Calculated properties

WC gives Ta3V [Fm-3m] a density of states within about 0.4 eV of the Fermi level of 1.407 states/eV per atom. PBE predicts that AlGaBP3 [P3m1] has a hole mass (harmonic mean over directions) of 0.268 m_e. As measured, PbS (Fm-3m) has a hole mass of 0.1 m_e. PBEsol gives PbS [P63/mmc] a hole mass (harmonic mean over directions) of 0.257 m_e. PBEsol predicts that Mo3Ni [Pm-3m] has an elastic constant C44 of 147.7 GPa, a Poisson's ratio (Hill average) of 0.352, a longitudinal speed of sound in a polycrystal of 6.074 km/s, a transverse speed of sound in a polycrystal of 2.901 km/s and an elastic Debye temperature of 402.4 K. Experiment gives GaAs (F-43m) a volume of 22.59 Å³/atom (diffraction). PBEsol gives zinc-blende GaAs [F-43m] a volume of 22.7 Å³/atom. BLYP predicts that B2 CoAl [Pm-3m] (+1.5% biaxial strain in the (111) plane) has a density of states within about 0.2 eV of the Fermi level of 0.503 states/eV per atom, a mean Fermi velocity of 2.911 10⁵ m/s, a Drude plasma energy (mean over directions) of 3.933 eV, a Drude plasma energy (in the basal plane) of 3.932 eV, a Drude plasma energy (along c) of 3.935 eV and a resistivity times mean free path, ρλ (mean over directions) of 17.03 10⁻¹⁶ Ω m². PBE gives Pd3Mg [I4/mmm] a calculated band gap of 0.00 eV. WC predicts that Mo [Im-3m] (+3% shear strain between [001] and [110]) (remark: doubtful) has an energy relative to the unstrained cell of 5.111 meV/atom.